Calculated properties

tetragonal Lu4ZrAg5 (No. 123) by HSE -> mean atomic volume 22 A^3/atom
orthorhombic CaHg3STe3 (No. 38) by r²SCAN -> mean atomic volume 35 A^3/atom
La4Y2Ge3Se3 (P-1) by r²SCAN -> mean atomic volume 29 A^3/atom
orthorhombic Rb3TlNa2Li2Te4 (No. 42) by HSE -> mean atomic volume 34 A^3/atom
monoclinic Pt2Cu3Au3 (No. 10), P2/m order with 53% unlike pairs by SevenNet-0 (machine-learned potential) -> mean atomic volume 16 A^3/atom
cubic Mn7Sn (No. 225) by GGA-PBEsol (remark: doubtful) -> mean atomic volume 12 A^3/atom
tetragonal Ba4Hf3O10 (No. 139), -3% uniaxial strain along [001] by HSE -> mean atomic volume 15 A^3/atom
hexagonal TiNb2AlC2 (No. 194) by PET-OMAD-S (machine-learned potential) -> mean atomic volume 13 A^3/atom
cubic ordered Mg2Si0.5Ge0.5O4 (No. 216), -0.75% biaxial strain in the (001) plane by HSE -> mean atomic volume 10 A^3/atom
Co7Al (Fm-3m), -0.8% biaxial strain in the (001) plane by GGA-PBEsol -> mean atomic volume 11 A^3/atom
triclinic C6H8B2O4 (No. 2) by rVV10 -> mean atomic volume 9 A^3/atom [experiment: volume 9.30 Å³/atom (293 K, diffraction)]
monoclinic Nb2V2Pt (No. 6), Pm order with 52% unlike pairs by r²SCAN -> mean atomic volume 15 A^3/atom
cubic tantalum monoboride (TaB) (No. 225) by TPSS -> mean atomic volume 12 A^3/atom [experiment: TaB (Cmcm): volume 11.21 Å³/atom (diffraction)]
triclinic ordered PdSe0.875S0.125 (No. 1) by GGA-PBEsol -> mean atomic volume 19 A^3/atom
Sr2WO4 (I4/mmm), +1% biaxial strain in the (100) plane by vdW-DF3-opt2 -> mean atomic volume 14 A^3/atom
monoclinic Ca2Hg3Cu2 (No. 12) by PET-OMat-S (machine-learned potential) -> mean atomic volume 22 A^3/atom
TaNbN (P4/nmm) by r²SCAN -> mean atomic volume 13 A^3/atom
tetragonal CdGeS2 (No. 123) by PET-OMat-S (machine-learned potential) -> mean atomic volume 20 A^3/atom
inverse spinel magnesium orthotitanate (No. 74), +3% biaxial strain in the (001) plane by PET-MAD-S 1.6 (machine-learned potential) -> mean atomic volume 11 A^3/atom
rhombohedral zinc orthovanadate (Zn3V2O8) (No. 166), -2% biaxial strain in the (0001) plane by MACE-MPA-0 (machine-learned potential) -> mean atomic volume 12 A^3/atom
tetragonal lithium metaarsenite (LiAsO2) (No. 129) by HSE06+D3 -> mean atomic volume 11 A^3/atom
YSc2SnC (P4/mmm) by r²SCAN -> mean atomic volume 20 A^3/atom
trigonal MoSeTe (No. 156) by LDA -> mean atomic volume 22 A^3/atom
XeC2O4F2 (C2/m), -1.5% biaxial strain in the (100) plane by HSE06+D3(BJ) -> mean atomic volume 18 A^3/atom